hexagonal ordered Ta0.2Nb0.8C [P-6m2, #187] was studied in PBEsol, where its electronic DOS in a window of about ±0.2 eV centered on the Fermi energy equals 0.799 states/eV per atom.
hexagonal intermetallic CuFe [P-6m2, #187] (biaxially strained by -3% in the (10-10) plane, cell otherwise fixed) was studied in PBE, where its electronic DOS in a window of about ±0.2 eV centered on the Fermi energy equals 0.755 states/eV per atom, its ⟨v_F⟩ equals 3.850 10⁵ m/s, its DOS spin polarization near E_F equals -32.07 %, its maximum local spin moment equals 2.295 Bohr magnetons, its strain energy E_s equals 22.48 meV atom⁻¹ and its mean in-plane stress (negative in compression) equals -11.04 GPa. Experiment gives unstrained Fe0.5Cu0.5 (alloy, Fm-3m) an ordered moment of 2.35 μB (for Fe, low-temperature saturation magnetization).
TiNbC2 [P4/mmm] was studied in PBE, where its electronic DOS in a window of about ±0.2 eV centered on the Fermi energy equals 0.324 states/eV per atom, its ⟨v_F⟩ equals 6.183 10⁵ m/s, its G_H equals 209.7 GPa, its modulus of elasticity (Hill average) equals 503.5 GPa, its elastic tensor component C11 equals 546.6 GPa and its elastic tensor component C12 equals 179.2 GPa.
Within revPBE, trigonal intermetallic Pt2In3 [P-3m1, #164] is found to have an electronic DOS in a window of about ±0.2 eV centered on the Fermi energy of 0.243 states/eV per atom.
Within LAK, orthorhombic intermetallic Ta3Ga [Cmmm, #65] is found to have an electronic DOS in a window of about ±0.2 eV centered on the Fermi energy of 0.718 states/eV per atom and a ⟨v_F⟩ of 4.373 10⁵ m/s.
Within PBE+D3(BJ), tetragonal PbOS [P4/nmm, #129] (same cell size and shape as MoOS) is found to have an electronic DOS in a window of about ±0.2 eV centered on the Fermi energy of 0.538 states/eV per atom.
Within PBE, rhombohedral intermetallic AgCoAl2 [R3m, #160] is found to have an electronic DOS in a window of about ±0.2 eV centered on the Fermi energy of 0.738 states/eV per atom, a ⟨v_F⟩ of 3.490 10⁵ m/s, a DOS spin polarization near E_F of -45.97 % and a maximum local spin moment of 1.115 Bohr magnetons.
Within PBEsol, tetragonal intermetallic CoNi3 [I4/mmm, #139] (+1% uniaxial deformation along [001]) is found to have an electronic DOS in a window of about ±0.2 eV centered on the Fermi energy of 1.270 states/eV per atom, a ⟨v_F⟩ of 2.616 10⁵ m/s, a DOS spin polarization near E_F of -74.19 %, a maximum local spin moment of 1.728 Bohr magnetons, a strain energy E_s of 0.538 meV atom⁻¹ and a uniaxial stress σ (positive in tension) of 1.973 GPa. Measurements on unstrained CoNi3 (Fm-3m) find an ordered moment of 1.9 μB (for Co, neutron diffraction).
rhombohedral CoAl (cobalt monoaluminide) [R-3m, #166] (biaxially strained by +2% in the (0001) plane, cell otherwise fixed) was studied in PBEsol, where its electronic DOS in a window of about ±0.2 eV centered on the Fermi energy equals 0.877 states/eV per atom, its ⟨v_F⟩ equals 3.480 10⁵ m/s, its DOS spin polarization near E_F equals -34.41 %, its maximum local spin moment equals 0.684 Bohr magnetons, its strain energy E_s equals 9.837 meV atom⁻¹ and its mean in-plane stress (negative in compression) equals 6.504 GPa.
monoclinic titanium platinum nickel silicide (TiPt2NiSi4) [Pm, #6] (biaxially strained by +2% in the (010) plane, cell otherwise fixed) was studied in PBEsol, where its electronic DOS in a window of about ±0.2 eV centered on the Fermi energy equals 0.596 states/eV per atom and its mean in-plane stress (negative in compression) equals 6.877 GPa.
Within LDA, tetragonal intermetallic Hf2Au [I4/mmm, #139] is found to have an electronic DOS in a window of about ±0.2 eV centered on the Fermi energy of 0.364 states/eV per atom and a ⟨v_F⟩ of 5.077 10⁵ m/s.
tetragonal intermetallic Ti3Ga [I4/mmm, #139] was studied in PBEsol, where its electronic DOS in a window of about ±0.2 eV centered on the Fermi energy equals 0.940 states/eV per atom and its ⟨v_F⟩ equals 2.547 10⁵ m/s.
Within MS2, CsCl-type CoHf (12 GPa) (remark: not the ground state; doubtful) is found to have an electronic DOS in a window of about ±0.2 eV centered on the Fermi energy of 0.476 states/eV per atom and a maximum local spin moment of 1.187 Bohr magnetons.
Within revPBE, orthorhombic intermetallic Ni2GaBi [Pmn21, #31] ((001) biaxial strain, ε = -1.6%) is found to have an electronic DOS in a window of about ±0.2 eV centered on the Fermi energy of 0.592 states/eV per atom.
Within LDA, trigonal ZrHfCN [P3m1, #156] (same cell size and shape as HfMoCN) is found to have an electronic DOS in a window of about ±0.2 eV centered on the Fermi energy of 0.435 states/eV per atom and a ⟨v_F⟩ of 4.137 10⁵ m/s.
Within PBEsol, tetragonal lead hafnium niobium oxide (Pb2HfNbO6) [P4/mmm, #123] (biaxially strained by +2.4% in the (110) plane, cell otherwise fixed) is found to have an electronic DOS in a window of about ±0.2 eV centered on the Fermi energy of 0.451 states/eV per atom, a strain energy E_s of 19.30 meV atom⁻¹ and a mean in-plane stress (negative in compression) of 9.299 GPa.
Within PBEsol, orthorhombic intermetallic AgCu3Ni2Sn2 [Amm2, #38] (12 GPa) is found to have an electronic DOS in a window of about ±0.2 eV centered on the Fermi energy of 0.415 states/eV per atom.
Within PBE, orthorhombic hafnium tantalum niobium silicide (HfTaNb2Si4) [Pmmm, #47] (10 GPa) is found to have an electronic DOS in a window of about ±0.2 eV centered on the Fermi energy of 0.458 states/eV per atom.
orthorhombic intermetallic TiTaNbMo3 [Cmm2, #35] was studied in PW91, where its electronic DOS in a window of about ±0.2 eV centered on the Fermi energy equals 0.967 states/eV per atom.
tetragonal iron carbide (Fe3C2) [I4/mmm, #139] (biaxially strained by +1.5% in the (001) plane, cell otherwise fixed) was studied in PBE, where its electronic DOS in a window of about ±0.2 eV centered on the Fermi energy equals 1.002 states/eV per atom, its DOS spin polarization near E_F equals -43.44 %, its maximum local spin moment equals 2.131 Bohr magnetons and its mean in-plane stress (negative in compression) equals 7.332 GPa.
trigonal WNbCN [P3m1, #156] ((0001) biaxial strain, ε = +1.5%) was studied in PBEsol, where its electronic DOS in a window of about ±0.2 eV centered on the Fermi energy equals 0.160 states/eV per atom, its ⟨v_F⟩ equals 3.158 10⁵ m/s, its strain energy E_s equals 12.14 meV atom⁻¹ and its mean in-plane stress (negative in compression) equals 11.61 GPa.
Within r²SCAN, Al2AsN [P4/mmm] (-4.5% uniaxial strain along [100]) is found to have an electronic DOS in a window of about ±0.2 eV centered on the Fermi energy of 0.115 states/eV per atom, a strain energy E_s of 22.84 meV atom⁻¹ and a uniaxial stress σ (positive in tension) of -12.76 GPa.
Within LDA, monoclinic ordered Zr0.25Ti0.75Si0.5Ge0.5 [Pm, #6] ((010) biaxial strain, ε = +0.8%) is found to have an electronic DOS in a window of about ±0.2 eV centered on the Fermi energy of 0.433 states/eV per atom.
trigonal hafnium molybdenum nitride (HfMo3N4) [P-3m1, #164] ((0001) biaxial strain, ε = -3%) was studied in optB88-vdW, where its electronic DOS in a window of about ±0.2 eV centered on the Fermi energy equals 0.356 states/eV per atom.